{"formula": "MoWS2Se2", "sg": "P3m1, No. 156", "case": "+1.5% biaxial strain in the (0001) plane, other dimensions held", "xc": "PBE+D3(BJ)", "mh* (harmonic average over directions) [mₑ]": 0.749, "strain energy Es [meV per atom]": 6.192, "mean biaxial stress (tension positive) [GPa]": 3.702}
{"formula": "InBP2", "sg": "R3m, No. 160", "case": "on the lattice of GaBP2", "xc": "PBE", "mean nearest-neighbour (NN) spacing [Å]": 2.050, "average nearest-neighbor distance at the 4-coordinate In site [Å]": 2.366}
{"formula": "AlGaO3", "sg": "R3c, No. 161", "case": "+1.5% biaxial strain in the (10-10) plane", "xc": "WC", "computed minimum direct band gap [eV]": 3.724, "measured": "AlGaO3 (alloy, R-3c): band gap 6.45 eV (film, XPS energy-loss onset)"}
{"formula": "Hf8C3N3", "sg": "Cm, No. 8", "case": "Cm order with 67% unlike pairs", "xc": "PBEsol", "DOS within ~0.4 eV of EF [states/eV per atom]": 0.422, "configurational energy relative to the ordered C2/m structure containing 33% unlike pairs [meV per atom]": -18.27}